1. ThOS (No. 129): SCAN volume 17.8 Å³ per atom [lab value: volume 17.66 Å³/atom (diffraction)]
2. tetragonal Fe2B: optB88-vdW net moment 1.20 μB per atom [lab value: saturation moment per atom 1.27 μB (CuAl2 type)]
3. MnP-type PdGe: AM05 volume 15.7 Å³ per atom [lab value: volume 15.75 Å³/atom (diffraction)]
4. LiV3O8 (No. 11): r2SCAN0 lattice constant a 6.644 Å, lattice constant b 3.526 Å, lattice constant c 11.661 Å, cell angle β 104.97 degrees
5. rhombohedral perovskite CsGeBr3: revTPSS energy of formation -1.17 eV per atom
6. KCl: B3LYP highest phonon at Γ with LO-TO splitting 199 cm⁻¹, LO phonon at Γ 199 cm⁻¹ [lab value: zone-centre LO phonon 214 cm⁻¹ (infrared reflectivity oscillator fit)]
7. Li2SO4·H2O (P21): BLYP energy of formation -1.62 eV per atom [lab value: formation enthalpy -1736 kJ/mol for Li2H2SO5 (298.15 K, National Bureau of Standards evaluation of thermochemical measurements)]
8. orthorhombic CsPbBr3 (No. 62): vdW-DF2 (remark: it relaxed far from the starting structure) lattice constant a 8.742 Å, lattice constant b 12.060 Å, lattice constant c 8.193 Å [lab value: a = 8.206, b = 8.258, c = 11.757 Å (orthorhombic perovskite, 300 K, Pbnm setting, powder XRD, on the paper's own axes)]
9. YLF (LiYF4), structure from r2SCAN relaxation: GLLB-SC theoretical band gap 13.86 eV [lab value: band gap 10.0 eV (scheelite)]
10. rock-salt LiBr: DFT-PBE highest phonon at Γ with LO-TO splitting 321 cm⁻¹, LO phonon at Γ 321 cm⁻¹ [lab value: zone-centre LO phonon 325 cm⁻¹ (NaCl type, infrared reflectivity oscillator fit)]
11. CsDyCdSe3 (No. 63): MS2 energy of formation -1.44 eV per atom
12. rock-salt KBr (No. 225): DFT-PBEsol isotropic shear modulus 8.16 GPa, isotropic Young's modulus 20.8 GPa, isotropic Poisson's ratio 0.275, elastic constant C11 36.7 GPa, elastic constant C12 4.8 GPa, elastic constant C13 4.8 GPa [lab value: shear modulus 7.85 GPa, Young's modulus 26.9 GPa (cubic, single crystal), Poisson's ratio 0.283 (298.15 K), C11 34.63 GPa (300 K), C12 6 GPa (single crystal, diffuse X-ray scattering)]
13. NdPO4 (No. 14): rVV10 volume 12.6 Å³ per atom [lab value: volume 12.14 Å³/atom (diffraction)]
14. monoclinic Ga2S3: SCAN (remark: without LO-TO splitting) top optical phonon 405 cm⁻¹ [lab value: highest zone-centre phonon 407 cm⁻¹ (powder, Raman scattering)]
15. AlB2-type LuB2: AM05 lattice constant a 3.212 Å, lattice constant c 3.655 Å [lab value: a = 3.246, c = 3.704 Å (hexagonal)]
16. L21 Ni2ZrAl: hybrid DFT (HSE06) volume 14.1 Å³ per atom
17. Pd: BEEF-vdW isotropic shear modulus 46.7 GPa, isotropic Young's modulus 126 GPa, isotropic Poisson's ratio 0.354, elastic constant C11 180 GPa, elastic constant C12 127 GPa, elastic constant C13 127 GPa [lab value: shear modulus 43 GPa (polycrystal, coarse-grained, fully dense), Young's modulus 117 GPa (99.5% purity), Poisson's ratio 0.393 (polycrystal, static optical interferometry), C11 227.1 GPa (cubic, single crystal), C12 177.1 GPa (single crystal, 293 K, ultrasonic)]
18. Cr2AlC MAX phase (No. 194): revPBE longitudinal speed of sound 8.02 km/s, transverse speed of sound 4.92 km/s, Debye temperature 720 K [lab value: longitudinal speed of sound 7550 m/s (211 MAX phase), transverse speed of sound 4770 m/s (211 MAX phase), Debye temperature 644 K (polycrystal, from elastic constants, ultrasonic speeds of sound)]
19. rock-salt LaTe: DFT (LDA) lattice constant a 6.344 Å [lab value: a = 6.41 Å (rock-salt)]
20. B2 CsCl: r2SCANh volume 35.4 Å³ per atom [lab value: volume 34.84 Å³/atom (diffraction)]
21. rock-salt LiCl (No. 225): r2SCAN+rVV10 elastic constant C33 66.8 GPa, elastic constant C44 28.2 GPa, elastic constant C66 28.2 GPa [lab value: C44 24.95 GPa (single crystal, 300 K)]
22. BaTiSi3O9 (No. 188): r2SCAN+D3 volume 13.3 Å³ per atom [lab value: volume 13.31 Å³/atom (diffraction)]
23. HfAg (P4/nmm): revPBE energy of formation -0.11 eV per atom
24. cubic Y2O3: r2SCAN+D3 theoretical least direct gap 4.73 eV [lab value: band gap 5.8 eV]
25. TiMn2 Laves phase: revPBE spin moment of Ti 0.11 μB, spin moment of Mn 0.80 μB
26. TaFe2 (P63/mmc): DFT (r2SCAN) lattice constant a 4.858 Å, lattice constant c 7.898 Å [lab value: a = 4.825, c = 7.875 Å (C14)]
27. HgCl2 (Pnma): DFT (r2SCAN) energy of formation -0.80 eV per atom [lab value: formation enthalpy -224 kJ/mol, or -0.774 eV/atom (298 K)]
28. TaCl4 (No. 12): rVV10 lattice constant a 11.725 Å, lattice constant b 6.846 Å, lattice constant c 8.166 Å, cell angle β 131.87 degrees [lab value: a = 11.898, b = 6.775, c = 8.145 Å (diffraction cell quoted from ICSD 402406, on the paper's own axes)]
29. vacancy-ordered layered perovskite Cs3Bi2Br9: rev-vdW-DF2 lattice constant a 7.927 Å, lattice constant c 9.841 Å [lab value: a = 7.985 Å (layered vacancy-ordered triple perovskite, powder XRD)]
30. rock-salt EuS: hybrid DFT (HSE06) bulk modulus 50 GPa [lab value: bulk modulus 61.5 GPa (NaCl-type (B1), X-ray diffraction under pressure)]
31. NiTa2O6 (No. 136): r2SCAN0 (remark: in its own antiferromagnetic order) net moment 0.00 μB per atom
32. PbVO2(SeO3)F (Pbca), on the r2SCAN structure: r2SCANh theoretical band gap 3.78 eV [lab value: PbVO2(SeO3)F (orthorhombic): band gap 2.69 eV]